Computed values

| compound | space group | case | theory | remark | result | experiment |
|---|---|---|---|---|---|---|
| ordered Si0.5Ge0.5 | C2/c, No. 15 | (001) face, H-terminated 7.2 Å slab | r2SCAN meta-GGA | - | CBM depth below vacuum 3.48 eV | - |
| GeSi9 | Cm | neutral Ge-on-Si antisite (site 2 of 9), 30-atom cell, Si-rich | SCAN | doubtful: it includes the strain energy of another functional's geometry | formation energy -0.01 eV | - |
| Ba2ZnMoO6 | Fm-3m | neutral Mo vacancy, 40-atom cell | r2SCAN meta-GGA | - | total spin moment per cell 2 μ_B; maximum local spin moment 0.208 μ_B | - |
| ordered Ga0.5Al0.5P | R3m, No. 160 | (11-20) face, d_slab = 7.8 Å | GGA-PBEsol | doubtful: it includes the strain energy of another functional's geometry | surface energy γ 0.93 J m-2 | - |
| Mg6CdZnO8 | P4/mmm, No. 123 | neutral Cd_Mg center (site 2 of 3), 32 atoms/cell | PBE0@PBE | - | calculated maximum bandgap in the neighbourhood of the Fermi energy 3.298 eV; calculated E_gap (HOMO-LUMO) 3.298 eV | - |
| Mn3Ir | P6_3/mmc, No. 194 | (0001) face, d_slab = 8.0 Å | DFT-LDA | doubtful | WF 5.00 eV | - |
| SnGe2N4 | P2_1/m, No. 11 | (010) face, d_slab = 8.0 Å | GGA-PBEsol | - | CBM depth below vacuum 5.55 eV | - |
| Al2NP | P3m1, No. 156 | (11-20) face, d_slab = 3.5 Å | GGA-PBEsol | - | valence band maximum below the vacuum level 5.77 eV | - |
| HfGeSi2N4O2 | P1, No. 1 | - | MACE-MPA-0 (machine-learned potential) | - | mean atomic volume 14.1 Å³ per atom | - |
| ordered Sn0.25Si0.25Ge0.5 | P3m1, No. 156 | biaxially strained by +2% in the (0001) plane | GGA-PBE | - | density of states N(E) averaged over approximately E_F ± 0.4 eV 0.097 states/eV per atom | - |
| Zn2GeO4 | I-42d, No. 122 | (110) face, d_slab = 7.6 Å | PET-OMAD-S (machine-learned potential) | - | surface energy γ 0.93 J m-2 | - |
| SnP | - | film, in (100) orientation,, thickness ≈ 12 Å, In substituted for the outermost Sn | WC | - | WF 4.53 eV | - |
| RhCo | R-3m | (10-10) surface, 6.1 Å film | r2SCAN meta-GGA | - | density of states N(E) averaged over approximately E_F ± 0.2 eV 0.954 states/eV per atom; spin polarisation near the Fermi level -50.34 %; maximum local spin moment 2.247 μ_B | - |
| Ag3Sn | Pmmn, No. 59 | (100) face, d_slab = 7.2 Å | GGA-PBE | - | WF 4.43 eV | - |
| GaAlB4N6 | P3m1, No. 156 | Si_B center (site 3 of 4), 25% Si doping | DFT-LDA | - | calculated maximum bandgap in the neighbourhood of the Fermi energy 2.165 eV; calculated E_gap (HOMO-LUMO) 0.000 eV | - |
| YNi2P2 | I4/mmm, No. 139 | (100) face, d_slab = 5.7 Å | GGA-PBEsol | - | WF 4.08 eV | - |
| AuCo2Sn | P-6m2, No. 187 | - | DFT-LDA | - | density of states N(E) averaged over approximately E_F ± 0.4 eV 1.161 states/eV per atom; spin polarisation near the Fermi level -59.64 %; maximum local spin moment 1.209 μ_B | - |
| Mn3Ge | Pm-3m, No. 221 | (111) face, d_slab = 8.3 Å | WC | - | magnetic moment 1.33 μB per atom | - |
| Pb2GaNbO6 | P4/mmm, No. 123 | - | GGA-PBEsol | - | mean atomic volume 12.5 Å³ per atom | - |
| rhombohedral LiNbO3 | R3c, No. 161 | W_Nb center, on 1 of 8 sublattice sites | r²SCAN+rVV10 | - | calculated maximum bandgap in the neighbourhood of the Fermi energy 3.137 eV; calculated E_gap (HOMO-LUMO) 0.000 eV | undoped LiNbO3 (R3c): band gap = 4.0 eV (approximate) |
| AuSn2 | Fm-3m | - | revPBE | - | density of states N(E) averaged over approximately E_F ± 0.2 eV 0.525 states/eV per atom; average band velocity magnitude at E_F 9.926 10⁵ m/s | - |
| Cr2VTe4 | C2/m, No. 12 | (001) face, d_slab = 6.1 Å | GGA-PBE | - | calculated VBM–CBM gap 0.00 eV | - |
| Nb2W2MoS10 | Cm, No. 8 | two-dimensional crystal, layer number N = 1 | MACE-MPA-0 (machine-learned potential) | doubtful: it includes the strain energy of another functional's geometry | formation enthalpy -0.92 eV atom⁻¹ | - |
| hcp Fe | P6_3/mmc, No. 194 | - | SevenNet-l3i5 (machine-learned potential) | - | mean atomic volume 10.3 Å³ per atom | Fe (Im-3m): volume = 11.70 Å³/atom (8 K, diffraction) |
| L12 LaPb3 | Pm-3m | - | GGA-PBEsol | doubtful: the average over energy may be far from the value at the Fermi level itself, and can even change the other way | density of states N(E) averaged over approximately E_F ± 0.4 eV 0.642 states/eV per atom | - |
| WP2 | Cmc21 | (010) surface, 11.1 Å film | GGA-PBEsol | - | density of states N(E) averaged over approximately E_F ± 0.2 eV 0.384 states/eV per atom | - |
| ordered Sc0.625Al0.375N | P-6m2, No. 187 | neutral V_N center (site 2 of 5), 48 atoms/cell | TPSS | doubtful | total spin moment per cell 0.012 μ_B; maximum local spin moment 0.001 μ_B | - |
| hexagonal TiB2 | - | (11-20) face, d_slab = 9.1 Å | GGA-PBE | - | density of states N(E) averaged over approximately E_F ± 0.2 eV 0.458 states/eV per atom | - |
| PbSnSe2 | R-3m | (11-20) surface, 6.4 Å film | GGA-PBEsol | - | surface energy γ 0.55 J m-2 | - |
| TiTaSi4 | Amm2, No. 38 | (010) face, d_slab = 7.1 Å | GGA-PBEsol | - | density of states N(E) averaged over approximately E_F ± 0.2 eV 0.467 states/eV per atom | - |
| YAl3In2N6 | P3m1 | O substituting for N (site 1 of 6), 1 in 24 | MACE-MPA-0 (machine-learned potential) | - | ΔE_sub -3.03 eV | - |
| WMoS2Te2 | P3m1, No. 156 | neutral Mo_Te center (next to 3 Mo), 24 atoms/cell | DFT-LDA | - | total spin moment per cell 2 μ_B; maximum local spin moment 1.026 μ_B | - |